Q: What does r²SCAN give for a neutral oxygen vacancy defect (Vac_O) (next to 1 Na and 3 Zn) in Zn3NaKO4 (Cm, No. 8) (27-atom supercell, elemental reference states)?
A: The formation energy is 4.11 eV.

Task: estimate the OFR2 result for the (001) surface plane of AgLaCaSe3 (P21/m, No. 11) (17.9 Å slab).
Answer: E_vac − E_VBM 4.94 eV

Task: estimate the r2SCAN+SOC result for a neutral strontium vacancy defect (Vac_Sr) in Al2Au2Sr (P4/nmm, No. 129) (40-atom supercell, elemental reference states) (remark: doubtful: it includes the strain energy of another functional's geometry).
Answer: formation energy 3.54 eV

Q: What does PBEsol give for In4Ag3Ba (P4/mmm, No. 123)?
A: The compression modulus is 55 GPa.

Task: estimate the r2SCAN+rVV10 result for AlZr2N (R-3m, No. 166).
Answer: cell volume per atom 16.3 Å3/atom

Task: estimate the r2SCAN+D3(BJ)-ATM result for a neutral arsenic vacancy defect (Vac_As) (4-fold site) in Zn2Mg2CsAs3 (P-4m2, No. 115) (32-atom supercell, elemental reference states).
Answer: formation energy 2.70 eV

Q: What does r²SCAN give for CoMn2S3O3 (Cm, No. 8) (remark: doubtful: the run may have ended in a false, metastable or unconverged electronic or spin state)?
A: The net spin moment is 0.75 Bohr magnetons per atom.

Q: What does HSE06+D3(BJ) give for a 2D form of Bi2Sb4SeTe8 (C2/m, No. 12) (1 ML)?
A: The theoretical direct band gap is 1.337 eV and the mh* (harmonic average over directions) is 0.409 mₑ.

Task: estimate the r²SCAN result for Al2In2NAs3 (Amm2, No. 38).
Answer: lattice constant a 4.012 Å, unit-cell parameter b 7.857 Å and cell length c 11.04 Å

Task: estimate the HSE12+SOC result for PtZrHfSe6 (Cm, No. 8).
Answer: theoretical direct band gap 1.370 eV

Q: What does EV93 give for the (10-10) surface plane of ordered Sc2AgIn0.5Al0.5 (R-3m, No. 166) (7.0 Å slab)?
A: The DOS within ~0.2 eV of EF is 1.028 states/eV per atom.

Task: estimate the PBEsol result for Mo2YLaO8 (I-4m2, No. 119).
Answer: cell volume per atom 15.0 Å3/atom

Q: What does PBEsol give for ordered K0.5Na0.25Li0.25AgI2 (P222, No. 16) (remark: doubtful: the cell and its end members may not have kept one structure)?
A: The ΔH_mix relative to KLiAg2I4 (I222) and KNaAg2I4 (I222) is 4.788 meV per atom.

Q: What does HISS give for the (010) surface plane of ordered Ga1.5Al0.5Se0.5Te2.5 (Cm, No. 8) (8.3 Å slab)?
A: The electron affinity χ is 3.80 eV.

Task: estimate the r²SCAN result for In5Rh6Mn (Cmmm, No. 65).
Answer: DOS within ~0.4 eV of EF 0.338 states/eV per atom, electron spin polarization in an energy window around EF 7.68 % and highest spin moment of any atom 4.135 Bohr magnetons

Task: estimate the PBEsol result for PdSr2O4 (Pbam, No. 55).
Answer: cell volume per atom 13.9 Å3/atom

Task: estimate the PBEsol result for strontium-site barium (Ba_Sr) (next to 1 Au and 2 Pd) in AuPd5Sr8 (I-4, No. 82) (1 in every 16 substituted).
Answer: ΔE_sub 0.03 eV

Task: estimate the HSE06 result for Mn3WO6 (R-3) (remark: not the ground state).
Answer: theoretical widest band gap in the vicinity of the Fermi level 2.454 eV, theoretical gap between the highest occupied and lowest unoccupied levels 2.454 eV and highest spin moment of any atom 4.329 Bohr magnetons
As measured, Mn3WO6 (Ni3TeO6-type, R3) has an ordered moment of 4.2 μB (for Mn, 5 K, neutron powder diffraction).

Task: estimate the MS-B86bl result for ordered In0.375Ga0.375Al0.25As (R3m, No. 160).
Answer: theoretical gap between the highest occupied and lowest unoccupied levels 0.187 eV

Q: What does PBEsol give for ordered MnCo2Si0.5Ge0.5 (P4/mmm, No. 123)?
A: The DOS within ~0.4 eV of EF is 0.396 states/eV per atom, the electron spin polarization in an energy window around EF is 57.92 %, the highest spin moment of any atom is 3.048 Bohr magnetons, the E_MAE (easy axis > 0) is 0.002 meV per atom, the volumetric magnetocrystalline anisotropy Kmc (positive for easy axis, negative for easy plane) is 0.027 MJ/m³ and the atomic orbital magnetic moment (most magnetic element) is 0.015 Bohr magnetons.

Task: estimate the HSE06+D3 result for a 2D form of SiSTe (P21/c, No. 14) (1 ML).
Answer: cleaving energy 0.15 J m⁻²

Task: estimate the HISS+SOC result for a 2D form of CuSe2Cl (P21/c, No. 14) (2 ML).
Answer: theoretical direct band gap 2.044 eV and mh* (harmonic average over directions) 0.823 mₑ
Experiment gives bulk CuSe2Cl (P21/c) a band gap of 1.45 eV.

Task: estimate the PBEsol result for CoRuTaMg (F-43m, No. 216).
Answer: DOS within ~0.4 eV of EF 0.311 states/eV per atom

Q: What does r2SCAN+SOC give for neutral interstitial carbon (C_i) in Sn3La4 (I-43d, No. 220) (Sn-rich case, periodic cell with 28 atoms) (remark: doubtful: it includes the strain energy of another functional's geometry)?
A: The formation energy is 1.63 eV.

Q: What does SG4 give for the (110) surface plane of PdW4Ta5 (P4/mmm, No. 123) (9.1 Å slab)?
A: The theoretical band gap Eg is 0.00 eV.

Q: What does r²SCAN give for silver-site indium (In_Ag) in Cu2AgPt9 (P4/mmm, No. 123) (1 in every 4 substituted)?
A: The DOS within ~0.4 eV of EF is 0.790 states/eV per atom.

Q: What does PBEsol give for the (100) surface plane of SnCu2Au2 (P4/mbm, No. 127) (10.4 Å slab)?
A: The surface formation energy is 1.11 J m⁻².

Task: estimate the r²SCAN result for the (110) surface plane of Ga2Mg (I4/mmm, No. 139) (8.6 Å slab).
Answer: surface formation energy 0.56 J m⁻²

Q: What does HSE06 give for copper-site molybdenum (Mo_Cu) in delafossite CuLaO2 (1 in every 8 substituted) (remark: doubtful: differences from other cells or methods may come from unequal k-meshes, smearings or other settings)?
A: The highest spin moment of any atom is 2.492 Bohr magnetons.

Task: estimate the r²SCAN result for the (101) surface of scheelite-type YVO4 (I41/a) (4.6 Å film).
Answer: surface formation energy 0.80 J m⁻²

Task: estimate the BLYP result for the (11-20) surface of Y2Cu6Al (P-3m1) (10.7 Å film).
Answer: DOS within ~0.2 eV of EF 0.599 states/eV per atom

Task: estimate the HSE06 result for La8P3NS3 (R-3m).
Answer: DOS within ~0.4 eV of EF 0.527 states/eV per atom